DFT results

According to LDA, NbTi2ReS8 (P3m1) (on the lattice of NbW2ReS8) (remark: doubtful) has a net moment of 0.00 μB per atom. At the PBE level, CuInN₂Rb (P4̄m2) shows a net moment of 0.00 μB per atom. According to PBE, CaMn2Pb2 (I4/mmm) (remark: not the ground state) has a net moment of 1.46 μB per atom. At the r2SCAN+rVV10 level, LiMnO2 (R3m) (remark: not the ground state) shows a net moment of 1.00 μB per atom. According to revPBE, Cl₄CuNi (Cmmm) has a net moment of 0.17 μB per atom. At the SCAN level, BiMg₂N₄V (I4̄m2) shows a net moment of 0.18 μB per atom. According to PBE, cubic perovskite LaMnO₃ has a net moment of 0.73 μB per atom. At the r2SCAN level, Au₂CoO₆Sr₂ (I4/mmm) shows a net moment of 0.00 μB per atom. According to RPBE, MnNiP (P-62m) (-1.5% biaxial strain in the (0001) plane) has a net moment of 0.73 μB per atom. At the r2SCAN level, BaFe2Ga2O7 (C2/c) shows a net moment of 0.00 μB per atom. According to PBEsol, LiMg₁₄Ti (Amm2) has a net moment of 0.04 μB per atom. According to RPBE, CoMnO3 (R-3) (remark: not the ground state) has a net moment of 1.17 μB per atom. When it is measured, the saturation moment per atom is 0.14 μB (ilmenite, approximate, per formula unit). At the PBE level, CaCoNiP₂ (I4̄m2) (uniaxial ε_[001] = +3.6%, ε⊥ = 0) shows a net moment of 0.19 μB per atom. According to r2SCAN, Fe₂Ni₃Pt₃ (P4̄m2) ((001) plane strained biaxially by -3%) has a net moment of 1.25 μB per atom. At the r2SCAN level, Sr5V3Cr2O15 (P-3m1) shows a net moment of 0.04 μB per atom. According to LDA, L10 FeNi (P4/mmm) (shear strain of +5.4% between the [110] and [001] directions) has a net moment of 1.60 μB per atom. In the lab, unstrained Fe0.5Ni0.5 (alloy, Fm-3m) shows a saturation moment per atom of 1.69 μB (experimental value quoted from Swartzendruber et al.).